DFT results

[r²SCAN] Sr2Pd3AgGe4 (strontium palladium silver germanide) [P-4m2]: intraband plasma frequency = 4.92 eV, rms Fermi velocity ⟨v_F²⟩^(1/2) = 6.47 ×10⁵ m/s, ρ·λ = 13.7 ×10⁻¹⁶ Ω m², min. plasma freq. = 3.46 eV, max. plasma freq. = 5.51 eV, resistivity scaling figure of merit ρλ for the best axis = 10.7 ×10⁻¹⁶ Ω m²
[r²SCAN] Zr2FeZn intermetallic [P4/mmm]: intraband plasma frequency = 3.71 eV, rms Fermi velocity ⟨v_F²⟩^(1/2) = 3.60 ×10⁵ m/s, ρ·λ = 14.3 ×10⁻¹⁶ Ω m², min. plasma freq. = 3.51 eV, max. plasma freq. = 3.81 eV, resistivity scaling figure of merit ρλ for the best axis = 13.8 ×10⁻¹⁶ Ω m²
[r²SCAN] YScCr2Si2C [Cm]: intraband plasma frequency = 1.90 eV, rms Fermi velocity ⟨v_F²⟩^(1/2) = 2.44 ×10⁵ m/s, ρ·λ = 35.1 ×10⁻¹⁶ Ω m², min. plasma freq. = 1.22 eV, max. plasma freq. = 2.52 eV, resistivity scaling figure of merit ρλ for the best axis = 20.2 ×10⁻¹⁶ Ω m²
[r²SCAN] Ca3PtIn3Si2 (calcium platinum indium silicide) [P-62m]: intraband plasma frequency = 3.23 eV, rms Fermi velocity ⟨v_F²⟩^(1/2) = 5.85 ×10⁵ m/s, ρ·λ = 29.8 ×10⁻¹⁶ Ω m², min. plasma freq. = 3.22 eV, max. plasma freq. = 3.26 eV, resistivity scaling figure of merit ρλ for the best axis = 26.2 ×10⁻¹⁶ Ω m²
[r²SCAN] ZrN (zirconium nitride) [P6_3/mmc]: intraband plasma frequency = 5.21 eV, rms Fermi velocity ⟨v_F²⟩^(1/2) = 7.08 ×10⁵ m/s, ρ·λ = 13.1 ×10⁻¹⁶ Ω m², min. plasma freq. = 3.48 eV, max. plasma freq. = 7.57 eV, resistivity scaling figure of merit ρλ for the best axis = 6.17 ×10⁻¹⁶ Ω m²; vs experiment: ZrN (Fm-3m): plasma energy 8.07 eV (film, 295 K, Drude-Lorentz fit to published optical spectra)
[r2SCAN+U] Cr2ZrO7 (chromium zirconium oxide) [Pnnm]: intraband plasma frequency = 0.49 eV, rms Fermi velocity ⟨v_F²⟩^(1/2) = 1.28 ×10⁵ m/s, ρ·λ = 315 ×10⁻¹⁶ Ω m², min. plasma freq. = 0.24 eV, max. plasma freq. = 0.65 eV, resistivity scaling figure of merit ρλ for the best axis = 197 ×10⁻¹⁶ Ω m²
[r²SCAN] NbFe2Ni9 intermetallic [P4/mmm]: intraband plasma frequency = 2.60 eV, rms Fermi velocity ⟨v_F²⟩^(1/2) = 2.44 ×10⁵ m/s, ρ·λ = 23.3 ×10⁻¹⁶ Ω m², min. plasma freq. = 1.37 eV, max. plasma freq. = 3.03 eV, resistivity scaling figure of merit ρλ for the best axis = 16.3 ×10⁻¹⁶ Ω m²
[r²SCAN] MgNiB4 (magnesium nickel boride) [Pbam]: intraband plasma frequency = 3.03 eV, rms Fermi velocity ⟨v_F²⟩^(1/2) = 3.13 ×10⁵ m/s, ρ·λ = 18.8 ×10⁻¹⁶ Ω m², min. plasma freq. = 2.58 eV, max. plasma freq. = 3.36 eV, resistivity scaling figure of merit ρλ for the best axis = 16.5 ×10⁻¹⁶ Ω m²
[r2SCAN+rVV10] YIn2GeTe4 [P2/m]: intraband plasma frequency = 2.20 eV, rms Fermi velocity ⟨v_F²⟩^(1/2) = 3.79 ×10⁵ m/s, ρ·λ = 43.0 ×10⁻¹⁶ Ω m², min. plasma freq. = 1.78 eV, max. plasma freq. = 2.51 eV, resistivity scaling figure of merit ρλ for the best axis = 36.0 ×10⁻¹⁶ Ω m²
[r2SCAN+U] Ca2MnGaO5 [Pnma]: intraband plasma frequency = 1.09 eV, rms Fermi velocity ⟨v_F²⟩^(1/2) = 3.00 ×10⁵ m/s, ρ·λ = 135 ×10⁻¹⁶ Ω m², min. plasma freq. = 1.02 eV, max. plasma freq. = 1.16 eV, resistivity scaling figure of merit ρλ for the best axis = 112 ×10⁻¹⁶ Ω m²
[r²SCAN] Ba2Mg3In4Al intermetallic [P-4m2]: intraband plasma frequency = 4.11 eV, rms Fermi velocity ⟨v_F²⟩^(1/2) = 6.97 ×10⁵ m/s, ρ·λ = 21.7 ×10⁻¹⁶ Ω m², min. plasma freq. = 2.41 eV, max. plasma freq. = 4.74 eV, resistivity scaling figure of merit ρλ for the best axis = 16.8 ×10⁻¹⁶ Ω m²
[r2SCAN+rVV10] K3PaPu2S6 (potassium protactinium plutonium sulfide) [C2/m]: intraband plasma frequency = 0.57 eV, rms Fermi velocity ⟨v_F²⟩^(1/2) = 0.72 ×10⁵ m/s, ρ·λ = 120 ×10⁻¹⁶ Ω m², min. plasma freq. = 0.25 eV, max. plasma freq. = 0.77 eV, resistivity scaling figure of merit ρλ for the best axis = 72.3 ×10⁻¹⁶ Ω m²